DFT results

r²SCAN predicts that MgZnBe4N4 (space group R3m) has a calculated band gap E_g of 2.67 eV.

r²SCAN gives Ba2Mg3O5 (space group Pmmn) a calculated band gap E_g of 3.15 eV.

r²SCAN gives ScAg2Sn (space group P63/mmc) a calculated band gap E_g of 0.00 eV.

r²SCAN gives NbNi2Pd9 (space group P-3m1) a calculated band gap E_g of 0.00 eV.

r²SCAN gives LiVO2 (space group Fd-3m) a calculated band gap E_g of 0.35 eV.

HSE06 gives As9F (space group R3) a calculated band gap E_g of 1.95 eV.

HSE06 gives MgCN2 (space group P63/mmc) a calculated band gap E_g of 4.94 eV.

HSE06 gives BaTi(BO3)2 (space group R-3c) a calculated band gap E_g of 4.22 eV.

DD-r2SCANH with spin-orbit coupling predicts that LiSrCuSnSe4 (space group I-4) has a calculated band gap E_g of 1.87 eV.

r2SCAN+rVV10 predicts that BiScO2 (space group P-1) (no spin) has a calculated band gap E_g of 0.00 eV.

r²SCAN gives CsTe3I (space group C2) a calculated band gap E_g of 0.43 eV.

G0W0 with spin-orbit coupling gives AgCdTeI (space group P3m1) a calculated band gap E_g of 1.90 eV.

r²SCAN gives KBa11Ti9V3N24 (space group Cmm2) a calculated band gap E_g of 0.20 eV.

r2SCAN+rVV10 predicts that TaPd2Se4 (space group Pbam) has a calculated band gap E_g of 0.00 eV.

r2SCAN+U gives Mn3TiTc2O9 (space group Cc) a calculated band gap E_g of 1.40 eV.

r²SCAN predicts that Fe3Co2Al8 (space group I-43m) has a calculated band gap E_g of 0.00 eV.

r2SCAN+rVV10 predicts that ZrSn2O6 (space group P2_1/c) has a calculated band gap E_g of 2.37 eV.

HSE06 gives SrTe (space group Cmcm) a calculated band gap E_g of 2.07 eV. As measured, SrTe (Fm-3m) has a smallest direct gap of 3.6 eV (optical spectroscopy).

GW (G0W0 from HSE06) predicts that MgCdZn2O4 (space group I-42m) has a calculated band gap E_g of 3.43 eV.

r²SCAN gives K2Ba2SCl4 (space group P4/nmm) a calculated band gap E_g of 2.95 eV.

G0W0 with spin-orbit coupling gives SiTeSe (space group C2/m) a calculated band gap E_g of 2.13 eV.

r2SCAN0 gives villiaumite (NaF) a calculated band gap E_g of 10.04 eV. In the lab, it shows a band gap of 11.6 eV (NaCl structure).

r2SCAN+U predicts that GaVO3 (space group R3c) has a calculated band gap E_g of 1.23 eV.

HSE06+D3 predicts that NdTiTe3 (space group Cmcm) (remark: 4f levels left out) has a calculated band gap E_g of 0.60 eV.